1. Cd$_2$Bi (P6/mmm): WC+SOC (remark: doubtful) density of states N(E) averaged over approximately E$_F$ ± 0.2 eV 0.535 states/eV per atom, ⟨v$_F$⟩ 7.669 10⁵ m/s
2. CdGaAlSe4 (I-4): DFT-HSE06 theoretical band-gap energy 2.84 eV
3. MoSeTe (R3m), (0001)-plane biaxial strain: +2.4%: DFT (LDA) strain energy per atom 14.34 meV/atom, average in-plane normal stress (+ tensile, − compressive) 4.223 GPa
4. SSe₇V₂W₂ (P3m1, no. 156): PBE+D3(BJ) density 7.600 g/cm3, ⟨d$_{NN}$⟩ 2.484 Å, a-axis length 3.265 Å, c-axis lattice parameter 24.96 Å, mean distance d$_{avg}$ of the 6 nearest atoms from the V site 2.472 Å
5. K$_2$FeCoSe$_4$ (C2), (001)-plane biaxial strain: +2.4%: MACE-MPA-0 (machine-learned potential) strain energy per atom 2.996 meV/atom, average in-plane normal stress (+ tensile, − compressive) 0.712 GPa
6. Ru$_2$IrNiSi$_8$ (P2/m), (001)-plane biaxial strain: -0.5%: DFT-PBEsol average volume per atom 14.4 Å³ per atom
7. TlGaBi$_2$ (P4/mmm): LAK density of states N(E) averaged over approximately E$_F$ ± 0.2 eV 0.479 states/eV per atom
8. SnSi$_3$CGe$_3$ (Cm), (010)-plane biaxial strain: -1.5%: DFT-PBEsol a-axis length 12.36 Å, cell parameter along the b axis 3.829 Å, c-axis lattice parameter 6.551 Å, density 4.702 g/cm3, ⟨d$_{NN}$⟩ 2.185 Å, smallest first-neighbour distance of silicon 1.880 Å
9. Ge$_2$Ga$_2$Te$_5$ (P$\bar{3}$m1), biaxially strained by +2.4% in the (0001) plane, cell otherwise fixed: rev-vdW-DF2 ⟨d$_{NN}$⟩ 2.874 Å, smallest first-neighbour distance of germanium 2.931 Å, largest Ge–ligand distance in the first coordination shell 3.009 Å
10. WSeS (P$\bar{6}$m2), biaxially strained by +2.4% in the (0001) plane, cell otherwise fixed: HSE06@PBE theoretical band-gap energy 0.95 eV; vs measured: WSeS (P3m1): optical gap = 1.89 eV (film, 1 layer, 4 K, reflectance contrast and photoluminescence)
11. ordered ZnIn$_{0.5}$Al$_{1.5}$O$_4$ (Cm), biaxially strained by -4.5% in the (100) plane, cell otherwise fixed: PBE+D3(BJ) CBM effective mass 0.33 m_0
12. Mg3STe2 (I-4m2): DFT (LDA) CBM effective mass 0.20 m_0